Simulation summary

## hexagonal TaSnS2Te2 in P-6m2, #187
optB86b-vdW results
calculated band gap: 0.00 eV

## InSe, sheet
DFT (PBEsol) results
electron affinity: 3.72 eV

## orthorhombic GaB3N3P in Pmm2, #25, at a pressure of 2 GPa
DFT-LDA results
calculated band gap: 1.45 eV

## hexagonal ordered Zr0.5Hf0.5S2 in P-6m2, #187
LDA (VWN) results
calculated band gap: 0.00 eV

## Nb3Se4 in P63/m
PET-MAD-S 1.6 (machine-learned potential) results
volume: 22.1 Å³ per atom
measured: volume 21.48 Å³/atom (diffraction)

## hexagonal Ta3Al3C5 in P63/mmc, #194, at a pressure of 5 GPa
DFT (PBEsol) results
volume: 10.8 Å³ per atom

## monoclinic ordered In0.5Ga0.5S0.125Se0.875 in Pm, #6, under uniaxial strain of +1.2% in the [010] direction
r²SCAN+D3(BJ) results
mean electron mass: 0.15 electron masses

## monoclinic ordered Sn0.5Ge0.5Se0.25Te0.75 in Cm, #8, under uniaxial strain of -1.6% in the [001] direction
PET-OMat-S (machine-learned potential) results
volume: 29.6 Å³ per atom

## cubic Laves phase SrPd2 in Fd-3m
DFT (PBE) results
lowest optical phonon at the zone centre (negative if imaginary): 78.80 cm⁻¹

## monoclinic ordered InAs0.75Sb0.25 in Cm, #8, (001) biaxial strain, ε = +1%
DFT (PBEsol) results
longest distance from As to its first shell of neighbours: 2.694 Å
strain normal to the (001) plane: -0.957 %

## orthorhombic Nb2CN in Pmmm, #47, Pmmm ordering
r2SCAN meta-GGA results
remark: doubtful: it includes the strain energy of another functional's geometry
energy relative to the Pmm2 order: 25.42 meV/atom

## monoclinic Na5AlSe2S2 in P21, #4
DFT (PBEsol) results
mean distance from the Al site to its 4 nearest neighbours: 2.357 Å

## monoclinic ordered In0.25Ga0.375Al0.375N in Pm, #6
PET-OMat-S (machine-learned potential) results
elastic Debye temperature: 595.5 K

## orthorhombic Pb3SeO6 in Cmcm, #63, at a pressure of 1.5 GPa
r²SCAN+rVV10 results
longest distance from Se to its first shell of neighbours: 1.652 Å
change in volume: -3.998 %

## ZrSe2, sheet
r2SCAN meta-GGA results
electron affinity: 5.12 eV

## tetragonal BaSnBr4 in P4/nmm, #129
HSE06@PBE results
calculated band gap: 3.43 eV

## TaW2Mo in Pmmm
PET-MAD-S 1.6 (machine-learned potential) results
lowest optical phonon at the zone centre (negative if imaginary): 121.0 cm⁻¹

## orthorhombic TaMo3S6Se2 in Imm2, #44
PBE+D3(BJ) results
lattice constant a: 3.225 Å
lattice constant b: 24.25 Å
lattice constant c: 5.582 Å
density: 6.229 g/cm³
mean distance to the nearest neighbour: 2.431 Å
shortest distance from S to its first shell of neighbours: 2.398 Å

## InGa4P5 in I-4, on the lattice of InGa4As5
DFT (PBE) results
mean electron mass: 0.05 electron masses

## hexagonal MoVTe4 in P-6m2, #187
WC results
calculated band gap: 0.00 eV

## Fe6GeSi in P4/mmm
DFT (PBE) results
density of states within about 0.2 eV of the Fermi level: 0.744 states/eV per atom
spin polarisation near the Fermi level: -58.66 %
largest spin moment on one atom: 2.218 μB

## normal spinel magnesium gallate, (001) biaxial strain, ε = +1.5%
PET-MAD-S 1.6+D3(BJ) (machine-learned potential) results
volume: 10.4 Å³ per atom

## monoclinic Pb4SnTe5 in C2/m, #12
MACE-MPA-0 (machine-learned potential) results
shear modulus (Hill average): 20.37 GPa
Young's modulus (Hill average): 51.83 GPa

## Ga8P7Sb in Cm
DFT (PBE) results
mean electron mass: 0.09 electron masses